Relaxed structures from a DFT study of Au on Ti's site in BaTiO3 (R3m)

They can include metastable forms and reference structures, such as a clean host or a free molecule. Learned potentials proposed many of the starting structures, and made any amorphous part.

A periodic cell (AuBa26O78Ti25, charge -2, atomic moments summing to 1 μB), relaxed in r2SCAN with forces of up to 0.12 eV/Å left:
130
Lattice="-2.8399 11.4772 -4.6628 -8.5196 -1.6396 -9.3255 -5.6797 6.5584 9.3255" pbc="T T T"
Ba -11.352 9.834 -13.954
O -9.811 8.938 -11.709
O -9.933 4.11 -11.595
Au -11.361 9.813 -10.495
O -8.506 3.348 -9.309
Ba -8.562 8.182 -9.334
O -9.961 5.693 -9.243
O -12.885 10.705 -9.181
O -9.846 10.708 -9.178
O -7.1 10.671 -9.243
O -11.388 7.994 -9.001
Ti -8.51 1.624 -8.292
Ti -11.365 6.427 -8.191
Ti -8.482 11.502 -8.223
O -8.515 0.315 -7.08
O -7.044 2.548 -6.952
Ba -8.511 4.912 -6.997
Ba -11.356 9.812 -7.001
Ba -5.683 9.827 -7
O -9.998 2.537 -6.946
O -11.395 4.877 -6.85
O -5.661 4.92 -6.908
O -7.11 7.383 -6.915
O -8.509 9.8 -6.905
O -12.768 12.31 -6.908
O -9.955 12.315 -6.902
O -9.888 7.337 -6.847
Ti -11.362 3.24 -5.904
Ti -5.679 3.282 -5.924
Ti -8.502 8.195 -5.903
Ti -11.38 13.113 -5.911
Ba -8.515 1.625 -4.694
Ba -5.679 6.557 -4.666
Ba -14.2 11.474 -4.659
Ba -8.524 11.468 -4.671
O -5.665 1.635 -4.593
O -9.911 4.092 -4.568
O -7.115 4.099 -4.581
O -4.233 4.123 -4.585
Ba -11.354 6.546 -4.65
O -8.5 6.514 -4.559
O -12.761 9.024 -4.583
O -9.964 9.026 -4.582
O -7.103 9.003 -4.588
O -4.288 9 -4.621
O -11.356 11.437 -4.588
O -5.704 11.45 -4.624
O -15.589 13.921 -4.626
O -12.765 13.928 -4.602
O -9.914 13.937 -4.568
Ti -8.514 4.907 -3.577
Ti -2.841 4.923 -3.585
Ti -11.364 9.828 -3.582
Ti -5.653 9.849 -3.587
Ti -14.229 14.747 -3.572
Ba -14.195 8.2 -2.351
O -4.393 10.564 -2.376
O -4.243 0.835 -2.259
O -8.516 3.245 -2.251
O -2.86 3.248 -2.272
Ba -11.359 3.282 -2.329
Ba -5.685 3.277 -2.337
O -9.95 5.747 -2.258
O -5.698 8.129 -2.25
O -11.339 8.167 -2.271
Ba -8.515 8.192 -2.343
Ba -2.833 8.216 -2.316
O -12.793 10.657 -2.27
O -7.154 10.662 -2.257
O -14.183 13.075 -2.268
Ba -11.377 13.106 -2.341
Ba -5.641 13.096 -2.348
O -12.73 15.585 -2.255
O -12.761 5.748 -2.243
O -7.08 5.722 -2.234
O -4.28 5.741 -2.247
O -9.929 10.67 -2.247
O -8.518 13.086 -2.244
Ti -2.82 1.642 -1.25
Ti -11.364 6.549 -1.252
Ti -8.518 11.471 -1.258
Ti -5.668 6.548 -1.246
Ti -14.211 11.434 -1.239
O -1.423 2.499 -0.004
O -11.334 4.897 0.039
Ba -8.527 4.907 -0.005
Ba -2.844 4.891 -0.018
O -12.771 7.42 0
Ba -11.359 9.842 -0.02
Ba -5.65 9.823 -0.012
Ba -8.538 14.75 -0.009
O -4.278 2.459 0.092
O -5.69 4.863 0.091
O -4.274 7.306 0.094
O -9.921 7.391 0.09
O -7.129 7.385 0.089
O -8.516 9.808 0.085
O -12.755 12.328 0.079
O -9.973 12.309 0.082
O -7.109 12.306 0.081
O -11.371 14.74 0.083
O -5.701 14.744 0.081
Ti -5.682 3.261 1.083
Ti -8.522 8.192 1.079
Ti -11.37 13.114 1.078
Ti -5.729 13.126 1.103
Ba -11.397 6.543 2.321
Ba -5.703 6.532 2.336
Ba -8.526 11.471 2.326
O -7.122 4.105 2.426
O -4.248 4.091 2.423
O -8.529 6.531 2.416
O -9.957 9.029 2.412
O -7.092 9.022 2.416
O -5.699 11.441 2.424
O -7.131 13.94 2.409
O -9.907 13.951 2.399
O -8.524 16.376 2.426
O -4.331 8.977 2.48
Ti -8.54 4.909 3.413
Ti -5.688 9.823 3.414
Ti -8.532 14.764 3.421
Ba -8.519 8.194 4.648
O -8.525 13.101 4.749
O -7.075 5.748 4.756
O -4.3 5.747 4.766
O -5.704 8.171 4.771
O -7.135 10.668 4.752
Ti -5.685 6.549 5.749
O -7.126 7.38 7.084

A periodic cell (AuBa26O78Ti25, atomic moments summing to 1 μB), relaxed in r2SCAN with forces of up to 0.14 eV/Å left:
130
Lattice="-2.8399 11.4772 -4.6628 -8.5196 -1.6396 -9.3255 -5.6797 6.5584 9.3255" pbc="T T T"
Ba -11.356 9.843 -13.918
O -9.937 9.022 -11.572
O -9.927 4.114 -11.542
Au -11.365 9.86 -10.409
Ba -8.535 8.19 -9.291
O -8.522 3.292 -9.229
O -9.966 5.719 -9.192
O -12.81 10.689 -9.201
O -9.92 10.683 -9.201
O -7.133 10.675 -9.199
O -14.204 13.103 -9.203
O -11.374 8.073 -9.087
Ti -8.518 1.628 -8.232
Ti -11.374 6.466 -8.171
Ti -8.461 11.519 -8.168
O -8.528 0.189 -7
Ba -8.515 4.918 -6.961
Ba -5.68 9.837 -6.96
O -9.993 2.522 -6.888
O -7.063 2.525 -6.892
O -11.383 4.907 -6.854
O -5.671 4.918 -6.87
O -7.118 7.398 -6.866
Ba -11.363 9.831 -6.941
O -8.527 9.811 -6.87
O -12.757 12.316 -6.872
O -9.969 12.314 -6.875
O -12.823 7.373 -6.842
O -9.908 7.371 -6.841
Ti -11.37 3.266 -5.874
Ti -5.678 3.296 -5.891
Ti -8.529 8.189 -5.884
Ti -11.354 13.118 -5.886
Ba -8.519 1.663 -4.646
Ba -11.366 6.559 -4.612
Ba -5.679 6.565 -4.629
O -4.277 9.027 -4.554
Ba -14.197 11.482 -4.617
Ba -8.526 11.479 -4.626
O -5.697 11.456 -4.555
O -15.595 13.941 -4.555
O -5.683 1.618 -4.538
O -9.919 4.121 -4.537
O -7.124 4.12 -4.538
O -4.235 4.129 -4.542
O -8.512 6.543 -4.528
O -12.756 9.037 -4.541
O -9.959 9.037 -4.539
O -7.062 9.043 -4.528
O -11.362 11.457 -4.542
O -9.926 13.948 -4.536
O -12.812 13.959 -4.532
Ti -2.837 4.931 -3.555
Ti -14.199 14.752 -3.551
Ti -8.521 4.929 -3.547
Ti -11.363 9.838 -3.549
Ti -5.683 9.843 -3.549
Ba -11.36 3.298 -2.294
Ba -5.683 3.299 -2.303
Ba -14.201 8.205 -2.304
Ba -8.522 8.2 -2.297
Ba -2.838 8.222 -2.285
Ba -11.368 13.113 -2.298
Ba -5.668 13.116 -2.304
O -4.272 0.821 -2.238
O -2.861 3.244 -2.223
O -8.521 3.254 -2.206
O -12.764 5.759 -2.203
O -9.962 5.759 -2.209
O -7.079 5.755 -2.204
O -4.283 5.759 -2.21
O -11.353 8.181 -2.221
O -5.681 8.174 -2.207
O -12.8 10.672 -2.214
O -9.917 10.677 -2.205
O -7.126 10.675 -2.207
O -4.274 10.663 -2.249
O -14.203 13.094 -2.205
O -8.518 13.094 -2.204
O -12.762 15.589 -2.207
Ti -2.819 1.655 -1.207
Ti -11.371 6.566 -1.215
Ti -5.676 6.563 -1.219
Ti -14.211 11.458 -1.21
Ti -8.523 11.478 -1.221
Ba -8.525 4.927 0.028
Ba -2.849 4.907 0.02
Ba -11.362 9.843 0.027
Ba -5.678 9.834 0.033
Ba -8.533 14.763 0.028
O -4.293 2.466 0.12
O -1.427 2.497 0.063
O -11.354 4.898 0.116
O -5.692 4.883 0.125
O -12.793 7.423 0.073
O -9.921 7.402 0.125
O -7.13 7.398 0.126
O -4.259 7.352 0.135
O -8.519 9.82 0.124
O -12.755 12.322 0.126
O -9.965 12.319 0.126
O -7.075 12.32 0.128
O -11.369 14.742 0.126
Ti -5.687 3.275 1.108
Ti -8.527 8.204 1.112
Ti -11.365 13.119 1.11
Ti -5.744 13.158 1.16
Ba -11.382 6.563 2.357
Ba -5.706 6.551 2.368
Ba -8.525 11.477 2.363
O -7.098 13.941 2.429
O -7.135 4.112 2.459
O -4.246 4.116 2.459
O -8.534 6.535 2.458
O -9.961 9.041 2.456
O -7.081 9.038 2.456
O -5.679 11.458 2.451
O -9.899 13.961 2.453
O -8.516 16.373 2.464
Ti -8.533 4.917 3.442
Ti -5.683 9.836 3.444
Ti -8.534 14.777 3.463
Ba -8.518 8.208 4.686
O -7.082 5.755 4.795
O -4.297 5.759 4.794
O -5.696 8.179 4.799
O -7.126 10.679 4.787
O -8.514 13.104 4.781
Ti -5.685 6.563 5.777
O -7.141 7.389 7.123

A periodic cell (AuBa12O36Ti11, charge -3), relaxed in r2SCAN with forces of up to 0.23 eV/Å left:
60
Lattice="-5.6797 6.5584 -4.6628 2.8399 8.198 4.6628 5.6797 6.5584 -4.6628" pbc="T T T"
Ba -0.012 13.132 -9.254
O -1.327 11.955 -7.359
O 1.602 12.181 -7.03
Ba 0.004 9.824 -6.902
Ti -2.931 8.215 -5.803
Ti 2.785 8.201 -5.813
Au -0.759 13.089 -5.787
O 1.394 18.705 -4.731
O -2.8 6.491 -4.615
Ba -0.02 6.537 -4.606
O 1.474 8.909 -4.614
O -4.2 9.035 -4.635
O 4.268 9.047 -4.634
Ba -2.91 11.411 -4.565
Ba 2.728 11.502 -4.642
Ba -0.014 16.351 -4.641
O 2.88 16.371 -4.561
O -1.416 8.938 -4.544
O 1.593 13.968 -4.482
O 0.097 11.219 -4.43
O -1.344 14.16 -4.175
Ti 5.578 9.84 -3.461
Ti -0.136 9.78 -3.413
Ti 2.758 14.805 -3.439
O 5.761 8.39 -2.44
Ba -0.021 3.275 -2.289
O -1.33 5.722 -2.266
O 1.528 5.686 -2.298
Ba 2.756 8.244 -2.336
O -4.205 10.669 -2.309
O 4.271 10.671 -2.316
Ba 0.004 13.074 -2.292
Ba 5.653 13.114 -2.286
O 4.328 15.556 -2.253
O 0.016 17.944 -2.268
O 5.717 17.956 -2.284
Ba -2.954 8.128 -2.237
O 0.069 8.113 -2.23
O -1.413 10.56 -2.241
O 1.471 10.609 -2.193
O -2.834 13.068 -2.207
O 2.878 13.083 -2.219
O 1.466 15.559 -2.246
O -1.439 15.619 -2.127
Ti -0.099 6.539 -1.107
Ti -2.932 11.494 -1.138
Ti 2.782 11.501 -1.128
O 0.055 4.957 0.013
O -1.336 7.349 0.049
O 1.488 12.248 0.043
O 4.272 12.223 0.04
O -1.384 12.255 0.043
O 5.683 14.686 0.03
O 1.511 7.366 0.088
Ba -0.024 9.819 0.053
O 2.845 9.815 0.101
Ti 2.765 8.232 1.209
Ti -0.084 13.111 1.153
Ti 5.602 13.115 1.165
O 1.435 8.991 2.434

A periodic cell (AuBa12O36Ti11, charge +1), relaxed in HSE06 with forces of up to 0.15 eV/Å left:
60
Lattice="-5.6797 6.5584 -4.6628 2.8399 8.198 4.6628 5.6797 6.5584 -4.6628" pbc="T T T"
Ba -0.003 13.113 -9.283
Ba -0.004 9.876 -6.981
O -2.842 9.811 -6.885
O 2.846 9.764 -6.871
O -1.391 12.31 -6.914
O 1.412 12.299 -6.909
O -0.004 14.747 -6.917
O 1.442 17.234 -6.919
Ti 2.829 8.288 -5.81
Au 0.006 13.12 -5.753
Ba -2.811 11.492 -4.677
Ba 2.817 11.507 -4.652
Ba 0.002 16.377 -4.675
O -2.83 6.533 -4.556
O 2.837 6.51 -4.573
O 1.424 8.998 -4.597
O 4.261 9.022 -4.604
O 0.016 11.472 -4.586
O -1.415 13.943 -4.584
O 1.428 13.947 -4.579
O 4.231 13.98 -4.559
O 2.845 16.361 -4.557
O 1.388 18.856 -4.577
O -1.358 9.04 -4.536
Ti 5.71 9.865 -3.602
Ti -0.038 9.713 -3.491
Ti 2.959 14.835 -3.529
Ba -2.876 8.178 -2.309
O 0.007 8.226 -2.273
Ba 2.873 8.173 -2.302
O -1.438 10.662 -2.251
Ba 0.005 13.118 -2.343
Ba 5.676 13.128 -2.323
O 4.251 15.566 -2.276
O -1.374 5.774 -2.211
O 1.366 5.782 -2.217
O 1.461 10.668 -2.232
O 4.224 10.678 -2.24
O -2.831 13.061 -2.223
O 2.839 13.072 -2.218
O -1.38 15.597 -2.218
O 1.385 15.609 -2.227
Ti -0.003 6.499 -1.255
Ti -2.842 11.484 -1.288
Ti 2.84 11.461 -1.302
Ti 0 16.382 -1.3
Ba -0.001 9.868 0.006
Ba 2.845 14.728 -0.018
O 1.362 2.512 0.11
O -0.01 4.903 0.091
O 1.453 7.408 0.115
O 2.842 9.803 0.116
O -1.383 12.309 0.095
O 1.372 12.324 0.123
O 4.309 12.313 0.115
Ti -0.005 13.127 1.025
Ti 5.683 13.081 1.034
Ti 2.713 8.27 1.146
Ba 2.845 11.475 2.32
O 1.438 9.001 2.385

A periodic cell (AuBa12O36Ti11, net moment 1 μB), relaxed in HSE06 with forces of up to 0.10 eV/Å left:
60
Lattice="-5.6797 6.5584 -4.6628 2.8399 8.198 4.6628 5.6797 6.5584 -4.6628" pbc="T T T"
Ba -0.004 13.118 -9.291
Ba -0.003 9.873 -6.983
O -2.822 9.805 -6.895
O 2.825 9.766 -6.885
O -1.407 12.303 -6.931
O 1.422 12.293 -6.923
O 1.461 17.27 -6.93
Ti 2.825 8.283 -5.821
Au 0.004 13.132 -5.768
Ba -2.821 11.493 -4.677
O -2.844 6.523 -4.562
O 2.851 6.504 -4.578
O 1.436 8.952 -4.59
O 4.253 9.041 -4.648
Ba 2.827 11.499 -4.65
O -1.425 13.956 -4.575
O 1.432 13.956 -4.571
O 4.215 13.976 -4.551
O 1.398 18.855 -4.58
O -1.382 8.989 -4.528
O 0.026 11.312 -4.455
O 2.831 16.366 -4.546
Ti 5.719 9.824 -3.591
Ti -0.051 9.737 -3.513
Ti 2.934 14.823 -3.532
O 5.663 8.385 -2.379
Ba -2.869 8.177 -2.31
Ba 2.867 8.182 -2.311
Ba 0.004 13.113 -2.34
Ba 5.677 13.128 -2.334
O 4.251 15.562 -2.273
O -1.388 5.758 -2.223
O 1.384 5.765 -2.231
O 0.01 8.176 -2.221
O -1.45 10.633 -2.219
O 1.471 10.645 -2.192
O 4.21 10.724 -2.247
O -2.809 13.074 -2.218
O 2.816 13.087 -2.212
O -1.377 15.598 -2.218
O 1.386 15.603 -2.224
Ti -0.001 6.491 -1.258
Ti -2.841 11.49 -1.277
Ti 2.837 11.467 -1.286
Ti 0.004 16.391 -1.292
Ba 5.682 9.83 -0.021
Ba -0.001 9.851 0.009
Ba 2.844 14.732 -0.007
O 1.387 2.532 0.061
O -0.01 4.951 0.073
O 1.47 7.409 0.119
O 2.856 9.811 0.124
O -1.389 12.305 0.095
O 1.366 12.324 0.128
O 4.314 12.317 0.118
Ti -0.015 13.133 1.043
Ti 5.694 13.101 1.047
Ti 2.74 8.262 1.137
Ba 2.842 11.481 2.325
O 1.439 9.001 2.386

A periodic cell (AuBa12O36Ti11, charge -1, net moment 2 μB), relaxed in HSE06 with forces of up to 0.11 eV/Å left:
60
Lattice="-5.6797 6.5584 -4.6628 2.8399 8.198 4.6628 5.6797 6.5584 -4.6628" pbc="T T T"
Ba -0.002 13.12 -9.297
Ba -0.001 9.867 -6.995
O 1.537 12.224 -6.999
O -2.845 9.783 -6.898
O 2.849 9.765 -6.893
O 1.468 17.257 -6.908
Au 0.001 13.112 -5.797
Ba 2.841 11.478 -4.663
O -2.822 6.524 -4.585
O 2.829 6.517 -4.588
O 4.276 9.057 -4.595
O -1.388 9.007 -4.533
O 1.402 8.999 -4.545
O 0.011 11.36 -4.489
O 1.506 14.002 -4.493
O 4.237 13.986 -4.543
O 2.853 16.391 -4.543
Ti -0.008 9.756 -3.553
Ti 5.68 9.802 -3.586
Ti 2.893 14.803 -3.572
O 4.155 5.668 -2.342
Ba -2.862 8.183 -2.335
Ba 2.863 8.187 -2.329
O 5.675 8.336 -2.347
Ba 0.004 13.111 -2.324
Ba 5.672 13.107 -2.335
O -1.364 5.769 -2.219
O 1.366 5.773 -2.22
O 0.005 8.185 -2.219
O -1.457 10.659 -2.221
O 1.465 10.664 -2.203
O 4.221 10.706 -2.235
O -2.838 13.088 -2.202
O 2.842 13.094 -2.207
O -1.393 15.594 -2.197
O 1.402 15.616 -2.216
O 4.281 15.598 -2.229
Ti -2.84 11.482 -1.278
Ti 2.834 11.499 -1.253
Ti -0.001 16.392 -1.284
Ti 5.677 16.409 -1.254
Ti 0 6.518 -1.247
Ba 2.841 4.915 -0.018
Ba 5.67 9.849 -0.021
Ba 0.009 9.853 -0.013
Ba 2.847 14.73 -0.001
O 1.398 2.513 0.076
O -0.005 4.931 0.091
O 1.442 7.412 0.13
O 2.831 9.81 0.131
O -1.371 12.306 0.072
O 1.406 12.31 0.099
O 4.285 12.297 0.108
O 7.064 12.289 0.071
O 4.177 7.432 0.176
Ti 2.783 8.228 1.101
Ti -0.038 13.142 1.063
Ti 5.72 13.127 1.061
Ba 2.843 11.488 2.315
O 1.395 9.022 2.451

A periodic cell (AuBa12O36Ti11, charge -2, net moment 1 μB), relaxed in HSE06 with forces of up to 0.15 eV/Å left:
60
Lattice="-5.6797 6.5584 -4.6628 2.8399 8.198 4.6628 5.6797 6.5584 -4.6628" pbc="T T T"
Ba 0.001 13.123 -9.28
Ba -0.007 9.869 -6.974
O 1.548 12.206 -6.996
O -2.831 9.776 -6.899
O 2.831 9.761 -6.892
Au 0.003 13.099 -5.806
Ba -2.802 11.47 -4.667
O -2.84 6.518 -4.581
O 2.843 6.509 -4.582
O 4.26 9.084 -4.633
Ba 2.808 11.477 -4.645
O 1.388 18.845 -4.588
O -1.41 8.949 -4.517
O 1.42 8.942 -4.529
O 1.503 14.001 -4.481
O 4.22 13.988 -4.526
O 2.826 16.398 -4.515
O 0.01 11.237 -4.304
Ti 5.684 9.823 -3.606
Ti 2.872 14.795 -3.552
Ti -0.002 9.684 -3.506
O 5.665 8.535 -2.396
O 4.147 5.653 -2.34
Ba -2.889 8.18 -2.319
Ba 2.89 8.187 -2.317
O -4.2 10.754 -2.267
Ba 0.004 13.089 -2.321
Ba 5.673 13.117 -2.324
O -1.376 5.757 -2.222
O 1.38 5.761 -2.224
O 0.003 8.153 -2.16
O -1.484 10.612 -2.163
O 4.2 10.765 -2.248
O -2.815 13.104 -2.182
O 2.813 13.107 -2.195
O -1.394 15.594 -2.184
O 1.397 15.609 -2.203
O 4.279 15.595 -2.211
O 1.483 10.619 -2.144
Ti -2.842 11.478 -1.254
Ti 0.004 16.398 -1.259
Ti 0.001 6.485 -1.224
Ti 2.839 11.495 -1.231
Ti 5.679 16.416 -1.232
O 1.411 2.537 0.042
Ba 0.004 9.841 0.011
Ba 5.674 9.846 -0.026
Ba 2.841 14.714 0.013
O -0.009 5.011 0.069
O 1.457 7.416 0.145
O -1.382 12.294 0.082
O 1.406 12.3 0.116
O 4.279 12.295 0.115
O 4.176 7.43 0.191
O 2.853 9.812 0.151
Ti 2.809 8.217 1.117
Ti -0.05 13.144 1.074
Ti 5.732 13.131 1.079
Ba 2.848 11.485 2.315
O 1.395 9.022 2.467

A periodic cell (AuBa12O36Ti11, charge -3), relaxed in HSE06 with forces of up to 0.25 eV/Å left:
60
Lattice="-5.6797 6.5584 -4.6628 2.8399 8.198 4.6628 5.6797 6.5584 -4.6628" pbc="T T T"
Ba 0 13.12 -9.293
Ba 0.002 9.89 -6.965
O 1.693 12.107 -7.018
O -2.877 9.749 -6.907
O 2.877 9.732 -6.913
O 1.471 17.293 -6.923
Au 0.014 13.121 -5.961
Ba -2.793 11.495 -4.667
Ba 2.8 11.507 -4.654
O -2.826 6.526 -4.59
Ba 0.002 6.531 -4.643
O 2.823 6.506 -4.591
O 4.258 9.077 -4.608
O 1.377 18.821 -4.598
O -1.416 8.977 -4.512
O 1.428 8.967 -4.528
O 4.245 13.995 -4.54
O 2.852 16.431 -4.524
O 0.007 11.278 -4.359
O 1.548 14.055 -4.368
Ti 5.675 9.834 -3.589
Ti 0.008 9.736 -3.513
Ti 2.898 14.813 -3.533
O 3.991 5.552 -2.359
O 5.659 8.537 -2.374
Ba 0.008 13.106 -2.359
Ba -2.883 8.169 -2.311
Ba 2.886 8.181 -2.295
O 4.208 10.751 -2.257
Ba 5.674 13.111 -2.324
O -1.348 5.76 -2.238
O 1.35 5.756 -2.236
O 0.005 8.165 -2.177
O -1.473 10.622 -2.184
O 1.47 10.625 -2.176
O -2.849 13.095 -2.154
O 2.848 13.112 -2.187
O 1.413 15.644 -2.175
O 4.286 15.607 -2.186
O -1.413 15.596 -2.144
Ti 0.004 6.502 -1.222
Ti -2.844 11.468 -1.245
Ti 2.846 11.512 -1.212
Ti 0.003 16.401 -1.242
Ti 5.682 16.413 -1.228
Ba 0.019 9.845 0.002
Ba 5.663 9.805 -0.01
O 1.408 2.535 0.07
O -0.011 4.997 0.07
O 1.428 7.404 0.14
O 2.832 9.812 0.142
O 4.232 12.249 0.086
O -1.376 12.293 0.053
O 1.443 12.28 0.077
O 4.13 7.447 0.306
Ti 2.787 8.223 1.139
Ti -0.024 13.13 1.054
Ti 5.707 13.114 1.064
Ba 2.842 11.484 2.318
O 1.396 9.006 2.508

A periodic cell (AuBa12O36Ti11, charge -1), relaxed in HSE06 with forces of up to 0.16 eV/Å left:
60
Lattice="-5.6797 6.5584 -4.6628 2.8399 8.198 4.6628 5.6797 6.5584 -4.6628" pbc="T T T"
Ba 0 13.121 -9.264
O 1.766 12.1 -7.066
Ba 0.024 9.875 -7.011
O -2.834 9.837 -6.865
O -1.393 12.299 -6.932
O -0.003 14.763 -6.925
O 1.43 17.221 -6.878
Au 0.017 13.114 -5.777
Ba 2.856 11.474 -4.698
O -2.781 6.542 -4.649
O -1.367 9.035 -4.554
O 1.393 9.028 -4.566
O 4.281 9.047 -4.558
O 0.012 11.437 -4.581
O 1.437 13.964 -4.567
O 4.198 13.97 -4.574
O 2.842 16.355 -4.552
O 2.835 6.518 -4.537
O -4.283 9.072 -4.523
O 1.4 18.84 -4.536
Ti -0.006 9.774 -3.573
Ti 5.676 9.845 -3.577
Ti 2.876 14.782 -3.58
Ba -0.038 13.136 -2.357
Ba 0.013 3.305 -2.334
O -1.265 5.763 -2.258
Ba -2.865 8.159 -2.346
O 0.016 8.209 -2.257
Ba 2.886 8.197 -2.318
O -1.47 10.664 -2.271
O 1.442 10.677 -2.258
O 2.834 13.092 -2.252
Ba 5.642 13.089 -2.316
O 1.379 15.627 -2.261
O 5.744 17.895 -2.261
O 1.433 5.795 -2.188
O 4.226 10.676 -2.219
O -2.921 13.064 -2.151
O 4.263 15.569 -2.245
O -1.422 15.675 -2.152
Ti 0.033 6.556 -1.269
Ti -2.857 11.478 -1.273
Ti 2.766 11.492 -1.263
Ti -0.003 16.402 -1.274
Ti 5.679 16.398 -1.247
Ba 2.853 4.949 0.007
Ba 5.636 9.827 -0.007
Ba -0.033 9.859 -0.037
O -1.354 12.27 0.007
O 1.502 12.278 0.034
Ba 2.854 14.735 -0.027
O -0.001 4.897 0.114
O 1.347 7.432 0.128
O 2.771 9.848 0.115
O 4.333 12.328 0.133
O 4.042 7.479 0.386
Ti -0.018 13.138 0.999
Ti 2.694 8.275 1.124
Ti 5.71 13.103 1.08
O 1.378 8.992 2.524

A periodic cell (AuBa12O36Ti11, charge +1), relaxed in DD-RSH-CAM:
60
Lattice="-5.6797 6.5584 -4.6628 2.8399 8.198 4.6628 5.6797 6.5584 -4.6628" pbc="T T T"
Ba -0.007 13.117 -9.269
Ba -0.006 9.881 -6.984
O -2.844 9.806 -6.884
O 2.844 9.752 -6.864
O -1.388 12.307 -6.899
O 1.413 12.301 -6.899
O -0.003 14.734 -6.903
O 1.446 17.24 -6.916
Ti 2.827 8.283 -5.821
Au 0.008 13.115 -5.751
Ba -2.81 11.492 -4.677
Ba 2.815 11.509 -4.66
Ba 0.003 16.369 -4.68
O -2.831 6.528 -4.557
O 2.837 6.497 -4.567
O 1.422 8.996 -4.592
O 4.264 9.028 -4.604
O 0.018 11.469 -4.579
O -1.412 13.937 -4.581
O 1.429 13.944 -4.573
O 4.226 13.986 -4.553
O 2.848 16.356 -4.551
O -1.351 9.042 -4.531
Ti 5.701 9.879 -3.622
Ti -0.031 9.709 -3.501
Ti 2.959 14.841 -3.536
Ba -2.887 8.182 -2.315
O 0.009 8.225 -2.275
Ba 2.885 8.167 -2.305
Ba 0.001 13.118 -2.35
Ba 5.679 13.129 -2.331
O 4.253 15.567 -2.272
O -1.367 5.785 -2.208
O 1.357 5.786 -2.209
O -1.445 10.666 -2.246
O 1.466 10.668 -2.231
O 4.225 10.677 -2.243
O -2.832 13.057 -2.217
O 2.84 13.061 -2.216
O -1.377 15.599 -2.215
O 1.38 15.609 -2.224
Ti -0.002 6.517 -1.263
Ti -2.844 11.485 -1.294
Ti 2.843 11.458 -1.311
Ti -0.001 16.382 -1.306
Ba -0.001 9.869 -0.003
Ba 2.846 14.729 -0.023
O 1.353 2.518 0.109
O -0.013 4.903 0.086
O 1.461 7.415 0.121
O 2.84 9.793 0.121
O -1.372 12.317 0.102
O 1.371 12.327 0.123
O 4.306 12.309 0.11
O 7.059 12.298 0.09
Ti 0.001 13.133 1.017
Ti 5.676 13.076 1.021
Ti 2.711 8.274 1.147
Ba 2.845 11.477 2.313
O 1.437 9.003 2.389

A periodic cell (AuBa12O36Ti11, net moment 1 μB), relaxed in DD-RSH-CAM with forces of up to 0.14 eV/Å left:
60
Lattice="-5.6797 6.5584 -4.6628 2.8399 8.198 4.6628 5.6797 6.5584 -4.6628" pbc="T T T"
Ba -0.003 13.117 -9.292
Ba -0.003 9.878 -6.983
O -2.821 9.8 -6.893
O 2.823 9.76 -6.88
O -1.401 12.309 -6.925
O 1.417 12.3 -6.918
O 1.465 17.274 -6.928
Ti 2.825 8.28 -5.829
Au 0.004 13.14 -5.772
Ba -2.816 11.496 -4.679
Ba 2.822 11.502 -4.653
O -2.845 6.517 -4.561
O 2.852 6.496 -4.573
O 1.436 8.949 -4.589
O 4.255 9.043 -4.647
O -1.425 13.957 -4.573
O 1.433 13.959 -4.57
O 1.394 18.857 -4.576
O -1.378 8.988 -4.526
O 4.209 13.98 -4.546
O 2.832 16.361 -4.541
O 0.027 11.299 -4.446
Ti 5.714 9.832 -3.604
Ti -0.045 9.734 -3.52
Ti 2.934 14.826 -3.534
O 5.663 8.391 -2.381
Ba -2.872 8.178 -2.314
Ba 2.871 8.181 -2.311
Ba 0.004 13.111 -2.348
Ba 5.678 13.126 -2.338
O 4.253 15.563 -2.27
O -1.385 5.76 -2.221
O 1.379 5.765 -2.228
O 0.01 8.17 -2.219
O -1.455 10.633 -2.214
O 1.476 10.645 -2.187
O 4.205 10.726 -2.244
O -2.809 13.069 -2.214
O 2.815 13.081 -2.208
O -1.373 15.603 -2.215
O 1.383 15.606 -2.221
Ti -0.002 6.494 -1.266
Ti -2.84 11.488 -1.282
Ti 2.837 11.467 -1.291
Ti 0.006 16.392 -1.295
Ba 5.682 9.826 -0.026
Ba -0.002 9.852 0.005
Ba 2.843 14.731 -0.011
O 1.38 2.536 0.063
O -0.012 4.948 0.073
O 1.475 7.412 0.125
O 2.855 9.805 0.129
O -1.385 12.309 0.1
O 1.363 12.325 0.13
O 4.317 12.317 0.119
Ti -0.012 13.132 1.035
Ti 5.69 13.096 1.039
Ti 2.741 8.264 1.136
Ba 2.842 11.481 2.322
O 1.436 9.003 2.388

A periodic cell (AuBa12O36Ti11, charge -1, net moment 2 μB), relaxed in DD-RSH-CAM with forces of up to 0.10 eV/Å left:
60
Lattice="-5.6797 6.5584 -4.6628 2.8399 8.198 4.6628 5.6797 6.5584 -4.6628" pbc="T T T"
Ba 0 13.12 -9.299
Ba -0.002 9.871 -6.995
O 1.542 12.222 -7.005
O -2.845 9.775 -6.892
O 2.849 9.756 -6.886
O 1.471 17.257 -6.907
Au 0.003 13.115 -5.804
Ba 2.836 11.481 -4.662
O -2.823 6.519 -4.583
O 2.828 6.509 -4.587
O 4.277 9.059 -4.594
O -1.383 9.011 -4.529
O 1.401 8.997 -4.545
O 0.011 11.352 -4.489
O 1.515 14.005 -4.491
O 4.235 13.99 -4.537
O 2.856 16.386 -4.537
Ti -0.002 9.753 -3.559
Ti 5.677 9.807 -3.599
Ti 2.891 14.805 -3.572
O 5.675 8.343 -2.354
O 4.151 5.667 -2.347
Ba -2.862 8.185 -2.335
Ba 2.863 8.191 -2.33
Ba 0.006 13.112 -2.338
Ba 5.673 13.1 -2.335
O -1.364 5.773 -2.216
O 1.362 5.778 -2.217
O 0.004 8.185 -2.217
O -1.461 10.661 -2.221
O 1.47 10.668 -2.199
O 4.214 10.708 -2.229
O -2.84 13.081 -2.199
O 2.845 13.088 -2.201
O -1.389 15.599 -2.193
O 1.397 15.621 -2.21
O 4.286 15.597 -2.226
Ti -0.002 6.523 -1.254
Ti -2.841 11.478 -1.282
Ti 2.835 11.498 -1.254
Ti -0.001 16.391 -1.281
Ti 5.681 16.402 -1.26
Ba 2.845 4.919 -0.02
Ba 5.671 9.841 -0.023
Ba 0.007 9.862 -0.019
Ba 2.841 14.733 0
O 1.392 2.517 0.081
O -0.007 4.934 0.09
O 1.443 7.417 0.132
O 2.828 9.803 0.138
O -1.371 12.307 0.07
O 1.406 12.312 0.104
O 4.286 12.299 0.113
O 7.062 12.29 0.072
O 4.17 7.434 0.175
Ti 2.787 8.224 1.098
Ti -0.04 13.14 1.051
Ti 5.723 13.124 1.054
Ba 2.845 11.491 2.318
O 1.395 9.021 2.449
